When tetragonal AgCd4Rh (space group I4/mmm) is calculated with MACE-MPA-0 (machine-learned potential), the B0 is 62 GPa.
We ran PBE+U on tetragonal Ba3FO4V (space group I4/mcm) and found that its ΔEf is -3.1 eV/atom.
When wurtzite boron nitride is calculated with DFT (PBE), the elastic stiffness coefficient c33 is 1008 GPa, the elastic stiffness coefficient c44 is 330.0 GPa, the ν (Hill average) is 0.117, the HV (empirical estimate) is 57.66 GPa, the polycrystalline P-wave velocity is 15.97 km/s and the transverse elastic wave velocity in the polycrystal is 10.52 km/s. In the lab, it shows a Knoop hardness of 3400 kgf/mm² (wurtzite), a longitudinal speed of sound of 16000 m/s, or 16 km/s (wurtzite, orientational average, inelastic X-ray scattering) and a transverse speed of sound of 11450 m/s (wurtzite, orientational average, inelastic X-ray scattering). In the lab, BN (F-43m) shows a Poisson's ratio of 0.12 (single crystal, dense-aggregate value from single-crystal elastic constants).
When trigonal Al2AsSb (space group P3m1) (-3% biaxial strain in the (0001) plane) is calculated with DFT (PBEsol), the theoretical bandgap is 0.4 eV.
When tetragonal Al2As3Ga (space group I-4m2) (+1% biaxial strain in the (110) plane) is calculated with GFN1-xTB (tight binding) (remark: without LO-TO splitting), the highest-frequency Γ mode without LO–TO splitting is 349 cm-1.
When Ba2CdHgTe4 (space group Pmn21) is calculated with TPSS (remark: doubtful: it includes the strain energy of another functional's geometry), the ΔEf is -1.0 eV/atom.
We ran PET-OMat-S (machine-learned potential) on Al3PAs2 (space group I-4m2) (-0.75% uniaxial strain along [100]) and found that its total energy per atom referenced to zero strain is 0.430 meV per atom and its stress along the uniaxial loading direction (positive for tension) is -0.825 GPa.
When TiN (titanium(III) nitride) is calculated with CHGNet 0.3.0 (machine-learned potential), the G_Hill is 73.70 GPa, the Young's modulus (Voigt–Reuss–Hill average) is 201.4 GPa, the elastic stiffness coefficient c11 is 390.0 GPa, the elastic stiffness coefficient c12 is 182.8 GPa, the elastic stiffness coefficient c44 is 58.51 GPa and the ν (Hill average) is 0.367. Experiment gives TiN (Fm-3m) a shear modulus of 176.2 GPa, a Young's modulus of 440 GPa, a C11 of 631 GPa (cubic), a C12 of 171 GPa (cubic), a C44 of 170 GPa (cubic) and a Poisson's ratio of 0.25.
When Ti2NbTa2C5 (space group R3m) (-2.25% uniaxial strain along [0001], other dimensions held) is calculated with DFT (r2SCAN), the average nearest-neighbour interatomic distance is 2.187 Å, the minimum distance from C to its nearest neighbors is 2.168 Å and the maximum distance from C to its first-shell neighbors is 2.221 Å.
When wurtzite ZnO (space group P63mc) is calculated with GW (G0W0@LDA), the theoretical smallest direct gap is 2.198 eV. Measurements on ZnO (P63mc) find a band gap of 3.4 eV (298 K).
When W3ReS6Se2 (space group P3m1) is calculated with MACE-MPA-0 (machine-learned potential) (remark: doubtful: it includes the strain energy of another functional's geometry), the ΔEf is -0.6 eV/atom.
We ran DFT (LDA) on tetragonal LaO6Sc2Y (space group I-42m) (remark: doubtful: it includes the strain energy of another functional's geometry) and found that its ΔEf is -3.8 eV/atom.
We ran PET-OMat-S (machine-learned potential) on orthorhombic Cu3In5SbSn3 (space group Amm2) (-0.8% uniaxial strain along [010]) and found that its mean atomic volume is 25 A^3/atom.
We ran DFT (PBE) on monoclinic Ge3Si13 (space group Cm) and found that its minimum distance from Si to its nearest neighbors is 2.363 Å and its maximum distance from Si to its first-shell neighbors is 2.426 Å.
We ran MACE-MPA-0 (machine-learned potential) on rhombohedral C5Ta4W (space group R-3m) (+0.75% biaxial strain in the (0001) plane) and found that its mean atomic volume is 11 A^3/atom.
When trigonal GeSi (space group P3m1) (+2% biaxial strain in the (10-10) plane) is calculated with DFT (PBE) (remark: doubtful: the gap is so narrow that the bands may be inverted), the mh* (harmonic average over directions) is 0.077 m_0.
We ran DFT (PBE) on cubic Si5Sn3 (space group P-43m) (-2.4% uniaxial strain along [111]) and found that its theoretical bandgap is 0.3 eV.
When GaP (gallium monophosphide) (-3% biaxial strain in the (001) plane, other dimensions held) is calculated with GFN1-xTB (tight binding) (remark: without LO-TO splitting), the highest-frequency Γ mode without LO–TO splitting is 337 cm-1. Experiment gives unstrained GaP (zinc blende, F-43m) a highest zone-centre phonon of 367 cm⁻¹ (Raman spectroscopy).
When HfTiN (space group Pmn21) is calculated with DFT (PBEsol), the ΔEf is -1.5 eV/atom.
We ran DFT (PBEsol) on trigonal Sb2SiZn (space group P3m1) and found that its mean atomic volume is 28 A^3/atom.
We ran PET-OMAD-S (machine-learned potential) on LaLuAl2O6 (space group P4/mmm) and found that its mean atomic volume is 10 A^3/atom.
When rhombohedral Al3As2InP2 (space group R3m) is calculated with DFT (r2SCAN), the theoretical bandgap is 1.7 eV.
When Si2GeP4 (space group P21/m) is calculated with DFT (PBE), the crystallographic density Dx is 2.660 g/cm3, the average nearest-neighbour interatomic distance is 2.272 Å, the length of lattice vector a is 9.788 Å, the b lattice parameter is 3.727 Å, the c lattice constant is 9.931 Å and the conventional unit-cell parameter β is 119.5 °.
We ran PET-OMat-S (machine-learned potential) on cubic TaAs (tantalum monoarsenide) (space group Fm-3m) and found that its G_Hill is 45.73 GPa, its Young's modulus (Voigt–Reuss–Hill average) is 124.8 GPa and its relative total energy (I41md phase taken as zero) is 568.5 meV per atom.
When orthorhombic Pd5Pt3 (space group Cmm2) is calculated with DFT (PBEsol), the maximum distance from Pd to its first-shell neighbors is 2.760 Å.
We ran Stillinger-Weber (force field) on trigonal Cd4SSe2Te (space group P3m1) (-1% biaxial strain in the (0001) plane) and found that its min. optical phonon freq. at Γ (imag. as negative) is 46.00 cm-1.
When BaCuPbO4 (space group I4mm) is calculated with DFT (LDA), the density of states within about 0.2 eV of the Fermi energy is 0.395 states/eV per atom.
We ran DFT (PBEsol) on double perovskite Cs2CuBiCl6 (space group Fm-3m) (at 4 GPa) and found that its mean atomic volume is 25 A^3/atom.
We ran DFT (PBE) on orthorhombic Ag3Cu3SbSn (space group Pmm2) and found that its ΔEf is 0.1 eV/atom.
When CsCl-type rubidium bromide (space group Pm-3m) (on the lattice of CsBr) is calculated with hybrid DFT (HSE06), the theoretical smallest direct gap is 5.019 eV. In experiments on unstrained RbBr (NaCl structure, Fm-3m), the band gap is 7.2 eV.
We ran GFN1-xTB (tight binding) on trigonal Se7TeW4 (space group P3m1) (-3% biaxial strain in the (0001) plane) and found that its theoretical bandgap is 0.3 eV.
We ran DFT (r2SCAN) on rhombohedral AlAsPSb (space group R3m) and found that its theoretical bandgap is 0.0 eV.